Simulation summary

Calculations on palladium selenide (PdSe₂) (Pa3̄) (at a pressure of 3 GPa) with SevenNet-l3i5 (machine-learned potential) yield a volume per atom of 19.8 Å³/atom. In the lab, PdSe2 (Pbca) at ambient pressure shows a volume of 21.20 Å³/atom (diffraction).
With SevenNet-0 (machine-learned potential), we obtain for Ba3SiO (Pm-3m) a volume per atom of 32.6 Å³/atom.
Calculations on ordered Ta₀.₅Nb₀.₅Ru (I4/mmm) (at a pressure of 2.5 GPa) with GGA-PBE yield a volume per atom of 15.8 Å³/atom.
With GFN1-xTB (tight binding), we obtain for gallium phosphide (GaP) (P6̄m2) a volume per atom of 19.5 Å³/atom. Experiment gives GaP (F-43m) a volume of 20.24 Å³/atom (diffraction).